Simulation summary

- γ-molybdenum monocarbide (P-6m2): LDA calculated energy band gap 0.00 eV [measured: MoC (NaCl type, Fm-3m): band gap 0 eV (a metal, no gap)]
- Mg2STe (I-42d): GLLB-SC calculated energy band gap 4.75 eV
- rutile-type calcium dibromide: HSE06@PBE calculated energy band gap 5.82 eV
- Ba3PtAu8 (R-3m): MS1 calculated energy band gap 0.00 eV
- MnCo3Ga2 (Cmmm): GGA-PBEsol calculated energy band gap 0.00 eV
- A15 trichromium silicide: mBEEF calculated energy band gap 0.00 eV [measured: band gap 0 eV (A15, metallic, no gap)]
- tausonite (strontium titanium trioxide): GGA-PBEsol calculated energy band gap 1.85 eV [measured: band gap 3.2 eV (bulk)]
- VWO4 (P2_1/m), 4/4 SL: HISS calculated energy band gap 0.00 eV
- Te2Se, atomically thin sheet, parallel-stacked bilayer, Te on top of Se: HSE06+D3 calculated energy band gap 0.59 eV
- KNbO3 (potassium metaniobate) (Amm2): GW (G0W0@r2SCAN) calculated energy band gap 3.70 eV
- B1 potassium bromide: HSE06@PBE calculated energy band gap 5.59 eV [measured: band gap 7.4 eV]
- Ti2ZnN (P6_3/mmc): PBEsol+DMFT calculated energy band gap 0.00 eV
- Ta3FeNi (Cmmm), 1/1 SL: r²SCAN calculated energy band gap 0.00 eV
- CoPdMnNi (R-3m), 4/4 SL: r²SCAN calculated energy band gap 0.00 eV
- PbSn2S2Se (Cmc2_1): r²SCAN calculated energy band gap 0.95 eV
- IrCo4 (I4/m): r²SCAN calculated energy band gap 0.00 eV
- SrCaMgH6 (P-3m1), 2 + 2 superlattice: HSE calculated energy band gap 3.33 eV
- ordered SnCdSe0.5S0.5Te (Pm): HSE calculated energy band gap 0.00 eV
- GePbC (I41md): HSE calculated energy band gap 0.00 eV
- Nb2V2Pt (P2/m), 1/1 SL: WC calculated energy band gap 0.00 eV
- RuSn2 (I4/mcm): LDA calculated energy band gap 0.00 eV
- NaSbSe2 (R-3m): HSE calculated energy band gap 1.17 eV [measured: NaSbSe2 (Fm-3m): band gap 1.3 eV (298 K, approximate)]
- Zn2HfSnO6 (R3), 2 + 2 superlattice: GGA-PBEsol calculated energy band gap 2.34 eV
- ZnCdC2N4 (P-3m1), 3 + 3 superlattice: GGA-PBEsol calculated energy band gap 2.13 eV
- Ti2GaO (P6_3/mmc): HSE calculated energy band gap 0.00 eV
- CsAuHgTeSe (Aem2), 1/1 SL: HSE calculated energy band gap 1.89 eV
- ordered LiLuPdSi0.5Ge0.5 (P3m1), 3/3 SL: HSE calculated energy band gap 0.60 eV
- CuAu-type copper indium disulfide: B1WC calculated energy band gap 1.02 eV [measured: CuInS2 (chalcopyrite, I-42d): band gap 1.53 eV (single crystal, 300 K, spectroscopic ellipsometry)]
- V6PdPt (P-4m2), 2 + 2 superlattice: HSE12 calculated energy band gap 0.00 eV
- CsKRbAu3As2 (R-3m), 2/2 SL: HSE calculated energy band gap 1.78 eV
- Cr3Si-type trimolybdenum silicide: TASK calculated energy band gap 0.00 eV [measured: band gap 0 eV (a metal, no gap)]
- RuPtCoNi2Al3 (R3m), 2/2 SL: HISS calculated energy band gap 0.00 eV